Calculated properties

Calculations on monoclinic TlNbO$_{4}$ (P2/c) with r²SCAN (remark: without LO-TO splitting) yield a highest optical phonon frequency at Γ of 775 cm^-1. Calculations on orthorhombic ordered BeHgS$_{0.5}$Te$_{1.5}$ (Pmm2) (under biaxial strain of -1% in the (001) plane) with r²SCAN (remark: without LO-TO splitting) yield a highest optical phonon frequency at Γ of 493 cm^-1. Calculations on Cd2HgSSe2 (Cmc21) with r²SCAN (remark: without LO-TO splitting) yield a highest optical phonon frequency at Γ of 269 cm^-1. Calculations on WMoS4 (P-6m2) (-3% uniaxial strain along [11-20], other dimensions held) with PET-OMAD-S+D3(BJ) (machine-learned potential) (remark: without LO-TO splitting) yield a highest optical phonon frequency at Γ of 483 cm^-1. With r²SCAN, we obtain for tetragonal HfTaAg (P4/nmm) (remark: without LO-TO splitting) a highest optical phonon frequency at Γ of 174 cm^-1. Calculations on W3Si4 (I4/mmm) (+3.38% shear strain between [110] and [001]) with PET-OMat-S (machine-learned potential) (remark: without LO-TO splitting) yield a highest optical phonon frequency at Γ of 417 cm^-1. Experimentally, unstrained ScSbNi2O6 (R3) has a highest zone-centre phonon of 723 cm⁻¹ (polycrystal, unpolarised Raman). With GGA-PBEsol, we obtain for rhombohedral ScSbNi$_{2}$O$_{6}$ (R3) (under biaxial strain of -1.5% in the (11$\bar{2}$0) plane) (remark: not the ground state; without LO-TO splitting) a highest optical phonon frequency at Γ of 677 cm^-1. Calculations on rhombohedral CaYB$_{2}$O$_{6}$ (R$\bar{3}$) (constrained to the BaYB$_{2}$O$_{6}$ lattice) with MACE-MPA-0 (machine-learned potential) (remark: without LO-TO splitting) yield a highest optical phonon frequency at Γ of 1001 cm^-1. Calculations on MgYCuZn (F-43m) with GGA-PBEsol (remark: without LO-TO splitting) yield a highest optical phonon frequency at Γ of 232 cm^-1. With r²SCAN, we obtain for rhombohedral Be$_{2}$Zn$_{3}$S$_{2}$Se$_{3}$ (R3m) (remark: without LO-TO splitting) a highest optical phonon frequency at Γ of 587 cm^-1. In the lab, V2O5 (Pmmn) shows a highest zone-centre phonon of 992 cm⁻¹ (Raman spectroscopy). Calculations on B-V2O5 (C2/c) with r²SCAN (remark: without LO-TO splitting) yield a highest optical phonon frequency at Γ of 966 cm^-1. Calculations on ScAgZnAl (F-43m) with PET-OMAD-S (machine-learned potential) (remark: without LO-TO splitting) yield a highest optical phonon frequency at Γ of 243 cm^-1. Calculations on L12 NbRu$_{3}$ (under biaxial strain of -1.6% in the (111) plane) with PET-OMat-S (machine-learned potential) (remark: without LO-TO splitting) yield a highest optical phonon frequency at Γ of 218 cm^-1. When unstrained NbS2 (3-layer polytype, R3m) is measured, the highest zone-centre phonon is 450 cm⁻¹ (Raman spectroscopy). With HSE06+D3(BJ), we obtain for 3R-NbS$_{2}$ (+4.5% shear deformation between [11$\bar{2}$0] and [0001]) (remark: without LO-TO splitting) a highest optical phonon frequency at Γ of 412 cm^-1. Calculations on Ta3HfC4 (Pmmm) with PET-MAD-S 1.6 (machine-learned potential) (remark: without LO-TO splitting) yield a highest optical phonon frequency at Γ of 639 cm^-1. With HSE, we obtain for Zr4Si2CN (P-3m1) (remark: without LO-TO splitting) a highest optical phonon frequency at Γ of 581 cm^-1. With r²SCAN, we obtain for rhombohedral Sc$_{2}$Se$_{3}$ (R$\bar{3}$c) (remark: without LO-TO splitting) a highest optical phonon frequency at Γ of 294 cm^-1. Calculations on trigonal TlGa$_{2}$Al$_{3}$As$_{6}$ (P3m1) with PET-OMat-S (machine-learned potential) (remark: without LO-TO splitting) yield a highest optical phonon frequency at Γ of 352 cm^-1. With SevenNet-0 (machine-learned potential), we obtain for tetragonal HfGeN$_{2}$O (I4mm) (remark: without LO-TO splitting) a highest optical phonon frequency at Γ of 833 cm^-1. With r²SCAN, we obtain for trigonal BaSr$_{2}$O$_{3}$ (P$\bar{3}$m1) (remark: without LO-TO splitting) a highest optical phonon frequency at Γ of 433 cm^-1. Calculations on cubic Na$_{2}$SrOsO$_{6}$ (Fm$\bar{3}$m) with SevenNet-l3i5+D3(BJ) (machine-learned potential) (remark: without LO-TO splitting) yield a highest optical phonon frequency at Γ of 841 cm^-1. Calculations on In2Ga2AsP3 (P3m1) (on the lattice of In2Al2AsP3) with HSE (remark: without LO-TO splitting) yield a highest optical phonon frequency at Γ of 370 cm^-1. Calculations on orthorhombic TeS$_{2}$ (Fdd2) with GGA-PBEsol (remark: without LO-TO splitting) yield a highest optical phonon frequency at Γ of 335 cm^-1. Calculations on rhombohedral Ga$_{2}$Al$_{2}$BAs$_{5}$ (R3m) with PET-OMAD-S (machine-learned potential) (remark: without LO-TO splitting) yield a highest optical phonon frequency at Γ of 620 cm^-1.